{"formula": "orthorhombic MnFe2Co8Ni", "sg": "Cmm2, No. 35", "xc": "MEAM (force field)", "Voigt–Reuss–Hill shear modulus [GPa]": 79.08, "aggregate Young's modulus Y (VRH) [GPa]": 209.3, "Poisson's ratio from the Hill-averaged bulk and shear moduli": 0.324, "polycrystalline longitudinal elastic wave velocity vl [km/s]": 5.956, "transverse wave speed cT in a polycrystalline solid [km/s]": 3.042, "Debye temperature from elastic constants [K]": 452.4}
{"formula": "cubic Nb6FeRh", "sg": "Pm-3, No. 200", "case": "substitutional Ru on the Rh site, 1 of 4 replaced", "xc": "r²SCAN", "remark": "doubtful: the average over energy may be far from the value at the Fermi level itself, and can even change the other way", "DOS within ~0.4 eV of EF [states/eV per atom]": 0.745}
{"formula": "CsMgH3", "sg": "R-3m", "case": "Na substituting for Mg (site 1 of 2), 8.33% Na", "xc": "mBJ", "calculated max. energy gap near EF [eV]": 4.387, "calculated energy separation between the highest filled and lowest empty states [eV]": 0.000}
{"formula": "tetragonal NpOSe", "sg": "P4/nmm, No. 129", "case": "neutral O monovacancy, calculated in a cell of 24 atoms", "xc": "HSE06", "net magnetic moment of the simulation cell (spin only) [Bohr magnetons]": 26, "highest spin moment of any atom [Bohr magnetons]": 3.301}
{"formula": "monoclinic Pd3Ni7", "sg": "C2/m, No. 12", "xc": "PET-OMat-S (machine-learned potential)", "enthalpy of formation [eV atom⁻¹]": 0.03}
{"formula": "K2AcBiSe4", "sg": "P2/m", "case": "Sr substituting for Ac, 1 in 4", "xc": "r²SCAN", "length of lattice vector a [angstrom]": 7.641, "b [angstrom]": 4.420, "c-axis lattice parameter [angstrom]": 8.099, "average nearest-neighbor distance at the 6-coordinate dopant site [angstrom]": 3.104, "relative change in mean atomic volume [%]": -0.594}
{"formula": "rhombohedral SiBiTe3", "sg": "R-3, No. 148", "case": "nanosheet, 3-layer", "xc": "r²SCAN+D3(BJ)", "cleaving energy [J m-2]": 0.28}
{"formula": "orthorhombic Ba2IrPdIn4(010) surface", "sg": "Amm2, No. 38", "case": "t_film = 11.3 Å", "xc": "GGA-PBEsol", "DOS within ~0.2 eV of EF [states/eV per atom]": 0.584}
{"formula": "SrMgAg5", "sg": "I-4m2", "case": "(100) surface, 7.2 Å film", "xc": "MS-B86bl", "remark": "doubtful", "DOS within ~0.2 eV of EF [states/eV per atom]": 0.364}
{"formula": "cubic Ca6Ag16N", "sg": "Im-3m, No. 229", "xc": "r²SCAN", "length of lattice vector a [angstrom]": 9.782, "experiment": "a = 9.784 Å (diffraction)"}
{"formula": "Cu2Sn3", "case": "(0001)-oriented film, thickness ≈ 13 Å, Al substituted for the outermost Sn", "xc": "PBEsol+SOC", "calculated energy band gap [eV]": 0.00}
{"formula": "cubic perovskite strontium metasilicate", "case": "substitutional Ir on the Si site, 25% Ir doping", "xc": "LDA", "net magnetic moment of the simulation cell (spin only) [Bohr magnetons]": 1, "highest spin moment of any atom [Bohr magnetons]": 0.494}
{"formula": "tetragonal Y2VAsO8", "sg": "I-4m2, No. 119", "xc": "LDA", "cell volume per atom [A^3/atom]": 12.7}
{"formula": "trigonal Rh2Pd(0001) surface", "sg": "P-3m1, No. 164", "case": "t_film = 6.6 Å", "xc": "WC", "E_vac − EF [eV]": 5.30}
{"formula": "triclinic RbCdBiBrCl5", "sg": "P1, No. 1", "xc": "HSE06", "mean separation ⟨d⟩ between chlorine and its 2 closest neighbors [angstrom]": 2.691}
{"formula": "monoclinic LaBS3(100) surface", "sg": "P21/m, No. 11", "case": "t_film = 5.0 Å", "xc": "HSE06+BSE", "remark": "doubtful", "binding energy Eb of the lowest-energy direct exciton [eV]": 1.203}
{"formula": "monoclinic MgZn7O8", "sg": "C2, No. 5", "case": "neutral Li interstitial, calculated in a cell of 32 atoms", "xc": "r²SCAN", "largest displacement magnitude among host-lattice atoms [angstrom]": 0.192}
{"formula": "Ba3Ga2", "sg": "P4/mbm", "case": "neutral Kr interstitial, 30-atom cell, Ba-rich", "xc": "r²SCAN", "defect formation enthalpy ΔHf [eV]": 1.48}
{"formula": "K2TiBr4I2", "sg": "C2/m", "case": "(001) surface, 18.7 Å film", "xc": "TPSS", "remark": "doubtful: it includes the strain energy of another functional's geometry", "surface energy σ [J m-2]": 0.03}
{"formula": "orthorhombic Y3Sn7(100) surface", "sg": "Cmmm, No. 65", "case": "t_film = 8.7 Å", "xc": "MS0", "DOS within ~0.2 eV of EF [states/eV per atom]": 0.360}
{"formula": "monoclinic Cs2KCdF6", "sg": "C2/m, No. 12", "case": "neutral F monovacancy (4-fold site), calculated in a cell of 30 atoms", "xc": "r²SCAN", "remark": "doubtful", "DOS within ~0.4 eV of EF [states/eV per atom]": 0.507}
{"formula": "chalcopyrite cadmium tin arsenide", "xc": "HISS", "calculated max. energy gap near EF [eV]": 0.491, "calculated energy separation between the highest filled and lowest empty states [eV]": 0.491, "experiment": "band gap = 0.26 eV (chalcopyrite, 298 K)"}
{"formula": "tetragonal Fe3CoNi12", "sg": "P4/mmm, No. 123", "case": "substitutional Cu on the Ni site (site 1 of 5), 4.17% Cu doping", "xc": "r²SCAN+rVV10", "DOS within ~0.4 eV of EF [states/eV per atom]": 0.727, "spin polarisation in the vicinity of the Fermi level [%]": -63.26, "net magnetic moment of the simulation cell (spin only) [Bohr magnetons]": 39.24, "highest spin moment of any atom [Bohr magnetons]": 3.199}
{"formula": "Mo2S3Te", "sg": "P2/m", "case": "neutral H interstitial, 24-atom cell, from the pure elements", "xc": "rVV10", "defect formation enthalpy ΔHf [eV]": 1.25}